Calculated properties

- Al6 Nb1 Ta1 in P4/mmm: revTPSS volume 15.7 Å³/atom
- Ba1 Cu1 Mn1 O5 Y1 in P4mm: DFT (PBE) (remark: doubtful: it includes the strain energy of another functional's geometry) formation energy -2.17 eV/atom
- Mo1 O9 W2 in P-3m1, uniaxially strained by -1.6% along [0001]: DFT (PBEsol) (remark: doubtful: the gap is so narrow that the bands may be inverted) mean electron effective mass 0.22 m_e
- C1 Ta2 in P-3m1, lattice parameters set to CV2 values: MACE-MPA-0 (machine-learned potential) lowest optical phonon at the zone centre (negative if imaginary) 170.6 cm⁻¹
- Mn2 Sn1 V1 in Ama2: MACE-MPA-0 (machine-learned potential) lowest optical phonon at the zone centre (negative if imaginary) 27.13 cm⁻¹
- Al2 S4 Zn1 in Fd-3m, lattice parameters set to ZnCr2S4 values: DFT (PBEsol) mean distance to the nearest neighbour 2.317 Å, mean distance from the Al site to its 6 nearest neighbours 2.386 Å
- Ni1 O1, two-dimensional (2D) nanosheet: DFT (PBEsol) density of states within about 0.2 eV of the Fermi level 0.829 states/eV per atom, spin polarisation near the Fermi level -35.45 %, largest spin moment on one atom 0.732 μB
- Mg2 O4 S1 in P2/c: SevenNet-l3i5 (machine-learned potential) bulk modulus 33 GPa
- Mo1 Re1 S3 Te1 in P3m1, at p = 1.5 GPa: PBE+D3(BJ) density of states within about 0.2 eV of the Fermi level 0.475 states/eV per atom, spin polarisation near the Fermi level 9.03 %, largest spin moment on one atom 0.347 μB
- Hf3 Se2 Te4 in P3m1: PBE+D3(BJ) formation energy -0.98 eV/atom
- hexagonal WO3 in P6/mmm, uniaxial ε_[1-100] = +3%, ε⊥ = 0: DFT (PBEsol) theoretical smallest direct gap 1.152 eV; vs expt.: unstrained WO3 (P21/c): smallest direct gap 3.5 eV (direct optical gap, photoelectrochemical)
- Hf1 Si2 Ti1 in P2_1/m: DFT (PBEsol) lattice constant a 5.098 Å, lattice constant b 3.685 Å, lattice constant c 6.674 Å, density 7.486 g/cm³, mean distance to the nearest neighbour 2.516 Å, β of the conventional cell 91.03 °
- Ge1 Mg2 O6 Ti1 in R3, (0001)-plane biaxial strain: +1%: rigid-ion Morse (force field) volume 10.4 Å³/atom
- Ge1 Hf4 Si3 in P2/m: PET-OMat-S (machine-learned potential) (remark: without LO-TO splitting) highest zone-center phonon frequency 354 cm-1
- Nb1 S3 Se3 Sn2 in P3m1, (0001)-plane biaxial strain: -4.5%: DFT-LDA density of states at the Fermi level 0.265 states/eV per atom
- NaLi2H3 in P-3m1, +2% uniaxial strain along [11-20]: DFT (PBEsol) static dielectric constant 13.1
- Co1 Cu1 Ga3 in P3m1: DFT (PBE) volume 14.6 Å³/atom
- Hf1 O8 Zr3 in P2: GW (G0W0 from PBEsol) theoretical smallest direct gap 6.100 eV
- S1 Se3 W2, two-dimensional (2D) nanosheet, uniaxial strain of +3% in the sheet plane, transverse to the shortest primitive vector: HSE06@PBE theoretical smallest direct gap 1.920 eV
- Mg1 O4 Zn3 in Cm, (100)-plane biaxial strain: -2.4%: HSE06@PBE theoretical smallest direct gap 3.116 eV; vs expt.: Mg0.25Zn0.75O (alloy, wurtzite, P63mc): band gap 3.8 eV (film, 300 K, optical absorption)
- Ga5 In1 P6 in R3: GFN1-xTB (tight binding) shear modulus (Hill average) 37.32 GPa, Young's modulus (Hill average) 95.31 GPa, elastic constant C11 125.4 GPa, elastic constant C12 49.82 GPa, elastic constant C13 35.67 GPa, elastic constant C33 147.7 GPa
- Pb2 S1 Se1 in R-3m, [1-100]–[0001] shear strain: +4.5%: DFT (PBE) lowest optical phonon at the zone centre (negative if imaginary) -31.35 cm⁻¹
- Li2 Mo1 O6 Zr1 in R3: MACE-MPA-0 (machine-learned potential) volume 11.3 Å³/atom
- Cd1 F2 I2 K2 in P4/mmm: DFT-LDA volume 27.2 Å³/atom
- As2 Hg1 K4 in R-3m: DFT (PBEsol) lowest optical phonon at the zone centre (negative if imaginary) 36.60 cm⁻¹
- Al2 P1 Sb1 in R-3m: DFT (PBEsol) (remark: without LO-TO splitting) highest zone-center phonon frequency 311 cm-1
- Br2 Cr1 in P-1, (001)-plane biaxial strain: +1%: PBE+D3(BJ) theoretical band gap 0.40 eV
- zinc-blende CdS in F-43m: PET-OMat-S+D3(BJ) (machine-learned potential) shear modulus (Hill average) 16.98 GPa, Young's modulus (Hill average) 46.39 GPa, elastic constant C11 70.25 GPa, elastic constant C12 51.46 GPa, elastic constant C44 25.23 GPa, Poisson's ratio (Hill average) 0.366; vs expt.: CdS (P63mc): Young's modulus 42 GPa, Poisson's ratio 0.38; CdS (hexagonal, P63mc): shear modulus 15 GPa (polycrystal, 293 K)
- Hf1 N4 Ti3 in Cmmm: r2SCAN meta-GGA volume 10.1 Å³/atom
- AlB2-type TiB2 in P6/mmm: MACE-MPA-0 (machine-learned potential) lowest optical phonon at the zone centre (negative if imaginary) 439.0 cm⁻¹
- Ge1 N4 Si1 Zn2 in Pc: DFT (PBEsol) mean electron effective mass 0.26 m_e
- Al5 Nb3 in Pmmm, (001)-plane biaxial strain: -0.75%: DFT (PBEsol) volume 15.9 Å³/atom